First-principles data

compound & symmetry & system & functional & remark & calculated VBM–CBM gap [eV] & expt. \\
\hline
CuInTeS & Cc & - & HSE06 & - & 1.09 & - \\
ilmenite sodium antimonate & R-3 & - & HSE06 & - & 4.76 & band gap 3.6 eV (ilmenite) \\
BiHg8Cd7O16 & C2/m & - & HSE06 & - & 0.00 & - \\
RhIn3 & P42/mnm & - & HSE06 & - & 0.00 & - \\
PbSc2I2 & R-3m & - & HSE06 & without spin-orbit coupling & 0.22 & - \\
ordered MoSe0.5S1.5 & P-6m2 & - & HSE06 & - & 1.23 & MoSe0.5S1.5 (alloy, P63/mmc): optical gap 1.79 eV (1 layer, photoluminescence) \\
pyrochlore yttrium pyrogermanate & Fd-3m & - & HSE06 & - & 5.28 & - \\
In3AsSe3 & Cm & - & HSE06 & - & 0.91 & - \\
Cu20O8(AsO4)7(SO4) & P1 & - & r²SCAN+U & - & 0.00 & - \\
ScTaN2 & P63/mmc & - & HSE06 & - & 0.19 & - \\
SrZn4O5 & P63mc & - & r2SCAN & - & 1.19 & - \\
Na2Au & I4/mcm & - & r2SCAN & - & 0.00 & - \\
VF3 & R-3c & - & HSE06 & - & 2.82 & - \\
LuYO2F2 & R3m & - & HSE06 & - & 6.83 & - \\
NaNdO2 & I41/amd & - & r2SCAN & 4f levels left out & 4.08 & - \\
BiMg2O2(AsO4) & Cmcm & - & r²SCAN+rVV10 & - & 4.04 & - \\
pyrochlore bismuth stannate & Fd-3m & - & DD-r²SCANH with spin-orbit coupling & - & 3.90 & Bi2Sn2O7 (phase not stated): optical gap 2.75 eV (Tauc plot, hydrothermal powder, UV-vis diffuse reflectance) \\
Ca4Bi2O9 & P-3c1 & - & HSE06 & - & 3.18 & - \\
aluminum monosulfide & R3m & - & HSE06+D3 & - & 2.08 & - \\
TlLuTe2 & R-3m & start: r²SCAN & GW (G0W0@r²SCAN) & - & 1.39 & - \\
YCu16In7Al8Se16S16 & P1 & - & r²SCANh & - & 1.73 & - \\
Mg2Ag5Al & P4/mmm & - & LDA & - & 0.00 & - \\
BiZn2VO6 & P-1 & - & HSEsol & - & 4.14 & band gap 2.4 eV (powder, diffuse reflectance) \\
RuIn3Al8Sb12 & P1 & - & HSE06 & - & 0.62 & - \\
potassium cyanamide & C2/m & - & r2SCAN & - & 3.89 & - \\
Bi2WO6 & Aea2 & - & G0W0 with spin-orbit coupling & - & 3.42 & - \\
Ag2SnTeSe2 & Cmc21 & - & HSE06 & - & 0.75 & - \\
SrCu3Si2 & C2/m & - & r2SCAN & - & 0.00 & - \\
Y2Ni21B6 & Fm-3m & - & r2SCAN & - & 0.00 & - \\
Sc3GeS2 & Immm & - & r2SCAN & - & 0.00 & - \\
CsSbS2 & P21/c & - & r2SCAN & - & 2.16 & - \\
ZnInON & Pca21 & - & HSE06 & - & 1.35 & - \\